## γ-Cd(OH)2
DFT (r2SCAN) results
V/N: 10.0 Å³/atom
observed: volume 9.85 Å³/atom (diffraction)

## orthorhombic intermetallic La2RhIrSn4 [Amm2, #38]
DFT (r2SCAN) results
V/N: 25.0 Å³/atom

## orthorhombic intermetallic ZnIn8Bi2 [Immm, #71]
DFT (r2SCAN) results
V/N: 27.4 Å³/atom

## hexagonal intermetallic SrPd3Ga2 [P6/mmm, #191]
DFT (r2SCAN) results
V/N: 18.4 Å³/atom

## triclinic Cs2FeBr4 (cesium iron bromide) [P-1, #2]
r2SCAN+U+rVV10 results
V/N: 37.5 Å³/atom

## La3Rh3Zn [Cmcm]
DFT (r2SCAN) results
V/N: 22.5 Å³/atom

## CsRhF5 [Imma]
DFT (r2SCAN) results
V/N: 19.1 Å³/atom

## triclinic C7H9ClN4O [P-1, #2]
r2SCAN+rVV10 results
V/N: 9.2 Å³/atom
observed: volume 9.96 Å³/atom (298 K, diffraction)

## tetragonal intermetallic Ca2Cu2Ag [P4/mbm, #127]
DFT (r2SCAN) results
V/N: 21.4 Å³/atom

## Tl3Tm2BiSe6 [C2/m]
r2SCAN+rVV10 results
V/N: 28.3 Å³/atom

## cubic Rb2LiDyBr6 (rubidium lithium dysprosium bromide) [Fm-3m, #225]
r2SCAN+rVV10 results
V/N: 31.9 Å³/atom
observed: Rb2LiDyBr6 (I4/mmm): volume 32.70 Å³/atom (diffraction)

## Ca2CrAl3 [P63/mmc]
DFT (r2SCAN) results
V/N: 21.4 Å³/atom

## Ti5Pd [P4/mmm]
DFT (r2SCAN) results
V/N: 16.7 Å³/atom

## MnAgZn4 [P4/mmm]
DFT (r2SCAN) results
V/N: 14.6 Å³/atom

## tetragonal intermetallic ScCo4Al8 [I4/mmm, #139]
DFT (r2SCAN) results
V/N: 13.7 Å³/atom

## W2Fe21B6 [Fm-3m]
DFT (r2SCAN) results
V/N: 10.4 Å³/atom

## (PH4)(HI2) [Cm]
r2SCAN+rVV10 results
V/N: 21.6 Å³/atom

## triclinic C4H6CdClN3O3S [P-1, #2]
r2SCAN+rVV10 results
V/N: 10.5 Å³/atom
observed: volume 10.72 Å³/atom (100 K, diffraction)

## orthorhombic Cs3In2Sb3 (cesium indium antimonide) [Cmcm, #63]
r2SCAN+rVV10 results
V/N: 39.2 Å³/atom

## trigonal InSnSb (indium tin antimonide) [P3m1, #156]
r2SCAN+rVV10 results
V/N: 28.8 Å³/atom

## spinel CdAl2Se4
DFT (r2SCAN) results
V/N: 22.9 Å³/atom
observed: CdAl2Se4 (I-4): volume 25.20 Å³/atom (diffraction)

## AgCrO3F [C2/m]
DFT (r2SCAN) results
V/N: 14.7 Å³/atom

## trigonal intermetallic Y2Pd3PtIn2 [P3m1, #156]
DFT (r2SCAN) results
V/N: 20.2 Å³/atom

## monoclinic intermetallic Ba3Au4In7 [C2/m, #12]
DFT (r2SCAN) results
V/N: 26.7 Å³/atom